Benchmark for Li4Nd3Ge4 (Immm)

Volume
- experiment: 19.98 Å³/atom (200 K, diffraction)
- calculated, r2SCAN meta-GGA: 20.27 Å³/atom